Calculated properties

With the study of adsorption in the RPA (on RPBE's orbitals and structures), we obtain for the (011) facet of MnP-type RhSb an energy of CO on one atom less that at its best other site, in the RPA of -0.35 eV.

Calculations on CuGeSi2Sr2 (space group Fmmm) with r2SCAN yield a density of 4.42 g/cm³, an energy above competing phases of 0 meV/atom, a cohesive energy of 4.02 eV/atom and a states at Fermi level of 0.12 per eV per atom.

Calculations on the (011) facet of Co2FeMnP2 (space group Pmc2_1) with r2SCAN yield a surface energy of 1.81 J/m².

With HSE06, as a correction to r2SCAN+rVV10, we obtain for the (001) facet of CrLaOS2 (space group Pnma) an ionisation energy by HSE06 of 5.03 eV and an electron affinity by HSE06 at the most stable face of 2.96 eV.

Calculations on the (0001) surface of Pd2InSe3 (space group P-3m1) with RPBE (remark: relaxed again to a volume 9% larger than its try's) yield an adsorption energy of CO by RPBE of -0.02 eV.

Calculations on the (0001) facet of beta-ditantalum nitride with r2SCAN+rVV10 yield a work function of 4.94 eV.

Calculations on Ag3Pd2 (space group R-3m) with r2SCAN yield a net moment of 0.00 μB per atom.

Calculations on CsLaTe2 (space group R-3m) with HSE06 yield a computed band gap of 2.21 eV.

With BEEF-vdW, we obtain for GeZr2 (space group I4/mcm) a density of 6.99 g/cm³, an energy above competing phases of -22 meV/atom and a states at Fermi level of 0.50 per eV per atom.

Calculations on Fe8O9 (space group P-1) with r2SCAN+U yield a free energy of adsorbed OH of 0.45 eV, an overpotential of oxygen evolution of 0.78 V, a free energy of the step from OH to O of 2.01 eV and a distance from 1.6 eV of the free energy of the step from OH to O of 0.41 eV.

With r2SCAN, we obtain for MoRu4Al3 (space group I4/mmm) a bulk modulus of 245 GPa.

With BEEF-vdW, we obtain for Ca3Pd2 (space group R-3) a volume of 27.0 Å³ per atom.

Calculations on a Ni atom occupying a Zr lattice site in O24Pb8Ti3Zr5 (space group Pm) with the study of a defect (r2SCAN, along one configuration coordinate) yield a width of the defect's emission band at half its height, at 300 K of 0.69 eV and a defect's Huang-Rhys factor of 16.5.

With r2SCAN, we obtain for La5O12Os2 (space group C2/m) a largest atomic moment of 0.69 μB, a magnetisation of 0.00 T and a lead of parallel spins over the best other order of -36 meV per magnetic atom.

Calculations on CdTe3Zn2 (space group Cc) with r2SCAN+rVV10 yield an energy of formation of -0.52 eV per atom.

Calculations on CuNbSi (space group P4/nmm) with r2SCAN yield a volume of 13.9 Å³ per atom.

With r2SCAN+rVV10, we obtain for the (0001) facet of CsSe2Y (space group R-3m) a surface energy of 0.52 J/m².

Calculations on AgTe2Y (space group P-42_1m) with r2SCAN yield an energy of formation of -1.10 eV per atom.

With r2SCAN, we obtain for Cd(C5H3O2N2)(N3) (space group P2_1/c) a bulk modulus of 13 GPa.

With r2SCAN+rVV10, we obtain for O11Ta2W2 (space group R-3m) a bulk modulus of 59 GPa.

With r2SCAN, we obtain for TlCu4Te3 (space group P4/mmm) a density of 7.66 g/cm³, an energy above competing phases of 37 meV/atom, a cohesive energy of 3.17 eV/atom and a states at Fermi level of 0.27 per eV per atom.

In experiments on Cu3Sn (Pmmn), the shear modulus is 41.69 GPa (293 K, from Young's modulus and Poisson's ratio measured in compression) and the Young's modulus is 123.2 GPa (ultrasonic pulse-echo). Calculations on long-period superstructure epsilon-Cu3Sn with r2SCAN yield a shear modulus of 47 GPa and a Young's modulus of 126 GPa.

With r2SCAN+rVV10, we obtain for O8P2RbTa (space group C2/m) a volume of 15.3 Å³ per atom.

With r2SCAN, we obtain for the (112) surface of Pt5SnSi (space group P4/mmm) an adsorption energy of H by r2SCAN of -0.76 eV, an adsorption energy of O by r2SCAN of 0.16 eV and an adsorption energy of H less that of O by r2SCAN of -0.92 eV.

Calculations on the (10-10) facet of La7O48Sb8ScTi8 (space group P312) with r2SCAN (remark: may be polar) yield a surface energy of 1.56 J/m².

Calculations on the (100) facet of ZnTiN2 (zinc titanium nitride) (space group Pna2_1) (against: water) with HSE06, as a correction to r2SCAN+rVV10 yield an ionisation energy by HSE06 of 5.25 eV and an electron affinity by HSE06 of 1.71 eV.

Calculations on CsCuMnF6 (space group C2/c) with r2SCAN yield a largest atomic moment of 3.17 μB, a magnetisation of 0.00 T and a lead of parallel spins over the best other order of -42 meV per magnetic atom.

With band alignment in G0W0 (on r2SCAN's bands), we obtain for the (001) facet of Ba2MoO5 (space group Pnma) (remark: about 0.9 eV more on a face of like energy) an ionisation energy by G0W0 at the most stable face of 4.82 eV and an electron affinity by G0W0 at the most stable face of 0.97 eV.

With r2SCAN+rVV10, we obtain for AsLa2Sn (space group R-3m) a bulk modulus of 59 GPa.

Calculations on Li2Pb2S3 (space group C2/m) with r2SCAN+rVV10 yield an energy of formation of -0.99 eV per atom.

Calculations on S in dilute solid solution in C3Ti2V2 (space group C2/m) with PBEsol yield a heat of solution of S on C's site of -0.97 eV, a heat of solution of S on C's site at saturation of 2.09 eV and a change of volume by one atom of S on C's site of 8.8 Å³.

When MgAl2O4 (Fd-3m) is measured, the cohesive energy is 6.101 eV per atom. When MgAl2O4 (spinel, Fd-3m) is measured, the density is 3.58 g/cm³. With r2SCAN, we obtain for CaFe2O4-type magnesium aluminum oxide a density of 3.95 g/cm³, an energy above competing phases of 90 meV/atom and a cohesive energy of 6.06 eV/atom.